{"compound": "CsNaPb2F6", "space_group": "R3, rhombohedral", "method": "PBE", "remark": "doubtful", "wavenumber of the lowest-lying optical phonon at the Brillouin zone centre (negative if imaginary) [cm^-1]": 49.20}
{"compound": "FePtNi2", "space_group": "Pmmm", "method": "EAM (force field)", "volume per atom [Å3/atom]": 11.5}
{"compound": "Nb2Se3", "space_group": "P21/m", "system": "-0.5% biaxial strain in the (001) plane", "method": "r2SCAN", "a [Å]": 6.567, "lattice constant b [Å]": 3.452, "cell parameter along the c axis [Å]": 9.299, "calculated density [g/cc]": 6.859, "mean NN distance [Å]": 2.576, "min. Nb–1NN distance [Å]": 2.513, "measured": "Nb2Se3 (P21/m): a = 6.503, b = 3.434, c = 9.215 Å (diffraction, on the paper's own axes); unstrained Nb2Se3 (Mo2S3 type, P21/m): density 7.012 g/cm³ (X-ray density, X-ray diffraction)"}
{"compound": "Pb2Si", "space_group": "Imm2, orthorhombic", "method": "PET-OMAD-S (machine-learned potential)", "wavenumber of the lowest-lying optical phonon at the Brillouin zone centre (negative if imaginary) [cm^-1]": 12.06}